{"compound": "hexagonal CdTe", "space_group": "P63mc", "method": "mBJ", "computed band gap [eV]": 1.88, "measured": "CdTe (P63mc): band gap 1.47 eV (film, UV-Vis absorption)"}
{"compound": "ReSe8TaW2", "space_group": "Pmm2", "system": "uniaxial strain ∥ [001]: +1.6%", "method": "PBE+D3(BJ)", "average volume per atom [Å3/atom]": 20.0}
{"compound": "Ru5Ir", "space_group": "P-6m2", "method": "LDA", "average volume per atom [Å3/atom]": 13.3}
{"compound": "Si2TaTi", "space_group": "R-3m", "system": "-1% equibiaxial strain in (0001)", "method": "PET-OMat-S (machine-learned potential)", "average volume per atom [Å3/atom]": 16.7}
{"compound": "Ca2O6SnTi", "space_group": "Amm2", "method": "PBE", "volumetric mass density [g cm⁻³]": 4.377, "average nearest-neighbor distance [Å]": 2.009, "length of lattice vector a [Å]": 7.884, "unit cell dimension b [Å]": 5.637, "c lattice constant [Å]": 5.851, "Ca-site bond length averaged over the 5 nearest neighbours [Å]": 2.513}
{"compound": "In2N5Sc2Y", "space_group": "R3m", "method": "rSCAN", "electron effective mass [m₀]": 0.42}
{"compound": "MoO5W", "space_group": "Amm2", "method": "optB88-vdW", "average DOS within approximately ±0.2 eV of the Fermi level [states/eV per atom]": 0.297}
{"compound": "SSe5Sn3", "system": "2D sheet", "method": "HSE06", "remark": "doubtful: the run may have ended in a false, metastable or unconverged electronic or spin state", "conduction band minimum below the vacuum level [eV]": 5.16}
{"compound": "ordered In0.375Al0.625P", "space_group": "Cm", "method": "r²SCAN", "remark": "doubtful", "electron effective mass [m₀]": 0.35}
{"compound": "CsTlF3", "space_group": "Fm-3m", "system": "-2% biaxial strain in the (001) plane", "method": "LDA", "volumetric mass density [g cm⁻³]": 6.651, "average nearest-neighbor distance [Å]": 2.393, "shortest Cs–neighbor distance in the first coordination shell [Å]": 3.236, "largest Cs–ligand distance in the first coordination shell [Å]": 3.286, "relative change in the (001) interplanar spacing [%]": 1.110}
{"compound": "ClFe2Sb", "system": "2D sheet", "method": "PBEsol", "average DOS within approximately ±0.2 eV of the Fermi level [states/eV per atom]": 0.402, "maximum local spin moment [μ_B]": 2.376}
{"compound": "ordered YSc0.5Al0.5N2", "space_group": "P4mm", "method": "r²SCAN", "remark": "without LO-TO splitting", "top zone-centre optical mode [cm⁻¹]": 817}
{"compound": "CZr", "space_group": "P63/mmc", "system": "15 GPa", "method": "r²SCAN", "N(E_F) [states/eV per atom]": 0.139}
{"compound": "ordered Ge0.75Si0.25", "space_group": "P3m1", "system": "-4.5% equibiaxial strain in (0001)", "method": "SevenNet-0 (machine-learned potential)", "average volume per atom [Å3/atom]": 21.6}
{"compound": "rhombohedral BaO3Ti", "system": "-1.2% equibiaxial strain in (0001)", "method": "PBE", "strain-induced change in total energy [meV per atom]": 3.866, "mean in-plane stress σ_∥ (positive = tensile) [GPa]": -3.661}
{"compound": "kalsilite (AlKO4Si)", "space_group": "P63", "system": "-2% equibiaxial strain in (0001)", "method": "PBE", "strain-induced change in total energy [meV per atom]": 4.173, "mean in-plane stress σ_∥ (positive = tensile) [GPa]": -2.373}
{"compound": "Co2Pt3Si10", "space_group": "I4/mmm", "system": "4.5 GPa", "method": "r²SCAN", "length of lattice vector a [Å]": 3.825, "c lattice constant [Å]": 28.91, "volumetric mass density [g cm⁻³]": 7.728, "average nearest-neighbor distance [Å]": 2.354, "shortest Si–neighbor distance in the first coordination shell [Å]": 2.295, "largest Si–ligand distance in the first coordination shell [Å]": 2.704}
{"compound": "ordered Cd0.75Zn0.25Se0.5Te0.5", "space_group": "Cm", "method": "r²SCAN", "computed band gap [eV]": 0.95}
{"compound": "Al2Bi2Li3", "space_group": "C2/m", "method": "vdW-DF", "computed band gap [eV]": 0.00}
{"compound": "Rb4S4V", "space_group": "P-43m", "system": "+2% equibiaxial strain in (110)", "method": "revPBE", "average DOS within approximately ±0.2 eV of the Fermi level [states/eV per atom]": 0.590, "spin polarization near the Fermi level [%]": 100, "maximum local spin moment [μ_B]": 0.951}
{"compound": "AlN", "space_group": "Fm-3m", "method": "r²SCAN", "average volume per atom [Å3/atom]": 8.2, "measured": "AlN (P63mc): volume 10.43 Å³/atom (diffraction)"}
{"compound": "CsI", "space_group": "Fm-3m", "system": "-1.5% biaxial strain in the (001) plane", "method": "PBE", "hole effective mass m_h* harmonically averaged over directions [m₀]": 1.125}
{"compound": "Ba2RuTiO6", "space_group": "P4/mmm", "method": "SevenNet-l3i5 (machine-learned potential)", "formation energy [eV atom⁻¹]": -2.40}
{"compound": "BiTiO3", "space_group": "R3m", "method": "PBE", "average DOS within approximately ±0.4 eV of the Fermi level [states/eV per atom]": 0.556}
{"compound": "InGa4AlP6", "space_group": "Cm", "method": "PET-OMat-S (machine-learned potential)", "average volume per atom [Å3/atom]": 21.7}
{"compound": "AlCu", "space_group": "P-6m2", "system": "uniaxial strain ∥ [0001]: -2.25%", "method": "EAM (force field)", "remark": "without LO-TO splitting", "top zone-centre optical mode [cm⁻¹]": 308}
{"compound": "LaO6Sc2Y", "space_group": "Cm", "method": "PBE", "computed min. direct gap [eV]": 3.515}
{"compound": "rock-salt BaSe", "space_group": "Fm-3m", "system": "+1.6% biaxial strain in the (001) plane", "method": "PBE", "remark": "without LO-TO splitting", "top zone-centre optical mode [cm⁻¹]": 107, "measured": "unstrained BaSe (Fm-3m): highest zone-centre phonon 100 cm⁻¹ (infrared reflection TO mode)"}
{"compound": "AlAs2In2P", "space_group": "I-4m2", "method": "PBE", "average volume per atom [Å3/atom]": 26.4}
{"compound": "GeSi4Sn2", "space_group": "R3m", "system": "+1% equibiaxial strain in (0001)", "method": "PBE", "relative change in the (0001) interplanar spacing [%]": -0.397}
{"compound": "ordered ZnS0.5Se0.5", "space_group": "P-4m2", "system": "-0.8% equibiaxial strain in (001)", "method": "SevenNet-0+D3(BJ) (machine-learned potential)", "strain-induced change in total energy [meV per atom]": 0.579, "mean in-plane stress σ_∥ (positive = tensile) [GPa]": -0.554}
{"compound": "ordered Mg0.25Cd0.25Zn0.5S", "space_group": "P3m1", "system": "uniaxial strain ∥ [11-20]: +0.75%", "method": "PBE", "electron effective mass [m₀]": 0.18}